formula; symmetry; system; functional; remark; result; measured
zinc metastannate (ZnSnO3); P4/mbm, No. 127; -; r²SCAN+D3(BJ); -; "hole conductivity effective mass (directional harmonic mean) 1.597 m_0; median optical excitation energy 7.611 eV"; -
Co2Ga2Se5; P-3m1, No. 164; -; BEEF-vdW; -; net magnetization 0.2 μB/atom; -
rhombohedral sulfur; R-3, No. 148; biaxially strained by -2.25% in the (11-20) plane; rev-vdW-DF2; -; average volume per atom 22 Å³ per atom; unstrained S (R-3): volume = 24.10 Å³/atom (diffraction)
ZrNb3MoN5; Imm2, No. 44; -; PET-OMat-S (machine-learned potential); -; E_form -1.0 eV per atom; -
Ba2CaMoO6; C2/m, No. 12; -; DFT-PBEsol; -; average volume per atom 15 Å³ per atom; Ba2CaMoO6 (Fm-3m): volume = 14.71 Å³/atom (diffraction)
AgLi2PSe4; I-42m, No. 121; -; DFT-r2SCAN; doubtful; unit cell dimension c 10.66 angstrom; -
AgCuHgSiS4; I-4; -; DFT-r2SCAN; -; me* 0.17 m_0; -
PbHgSe2; I-42d; -; DFT (LDA); -; lowest optical phonon frequency at Γ (imaginary shown as negative) 19.05 cm^-1; -
carbon dioxide phase I; -; pressure: 1 GPa; v2-sregTM; doubtful; hole conductivity effective mass (directional harmonic mean) 4.417 m_0; -
Sc2HfO; P63/mmc, No. 194; -; DFT (LDA); -; average volume per atom 16 Å³ per atom; -
Pd4AuCuSn4; Pm; -; r²SCAN+SOC; -; DOS within ~0.2 eV of EF 0.323 states/eV per atom; -
HfCr2TiN2; Pm, No. 6; -; WC; -; net magnetization 0.2 μB/atom; -
Zn2SiS4; I-42d; -; sX-LDA; -; calculated band gap 3.0 eV; -
iodine pentafluoride (IF5); Cmc21, No. 36; -; CAM-B3LYP; -; calculated band gap 9.7 eV; -
Mo2VSe6; C2/m, No. 12; -; r²SCAN+rVV10; -; average volume per atom 21 Å³ per atom; -
Cu2HgSnSSe3; Cm, No. 8; -; DFT-r2SCAN; -; E_form -0.3 eV per atom; -
Fe3CoPdMn; P3m1, No. 156; -; PBEsol+DMFT; -; "maximum long-time d-shell magnetic moment in the paramagnetic phase 3.267 Bohr magnetons; max. d-shell μ_inst 3.497 Bohr magnetons"; -
GaIn3P2Sb2; Amm2, No. 38; -; r²SCAN+SOC; -; average volume per atom 29 Å³ per atom; -
Sc4RuCo; I422, No. 97; pressure: 8 GPa; DFT-HSE06; -; DOS within ~0.2 eV of EF 0.651 states/eV per atom; -
Ir3Si; I4/mcm, No. 140; biaxially strained by -1% in the (110) plane; DFT-r2SCAN; -; average volume per atom 14 Å³ per atom; -
MnBPb; P21/m, No. 11; parallel magnetic moments; DFT-PBEsol; -; net magnetization 0.7 μB/atom; -
Mn3FeCo2Ni6; Pmm2, No. 25; biaxially strained by +2% in the (001) plane; HISS; -; calculated band gap 0.0 eV; -
GdAsSO2; Cm, No. 8; -; DFT-PBEsol; -; avg. 1NN shell distance (As site) 1.975 angstrom; -
SnGa2GeP4; Fmm2, No. 42; same cell size and shape as SnIn2GeP4; DFT-r2SCAN; -; DOS within ~0.2 eV of EF 0.270 states/eV per atom; -